First-principles data

When MgS (Fm-3m) is measured, a = 5.2 Å (298 K, X-ray powder diffraction). When B1 magnesium sulphide is calculated with vdW-DF2, the lattice constant a is 5.301 Å.
As measured, GdNi (Cmcm) has a = 3.778, b = 10.334, c = 4.238 Å (295 K, on the paper's own axes). When intermetallic GdNi in Cmcm, No. 63 is calculated with DFT (LDA), the lattice constant a is 3.620 Å, the lattice constant b is 9.982 Å and the lattice constant c is 4.130 Å.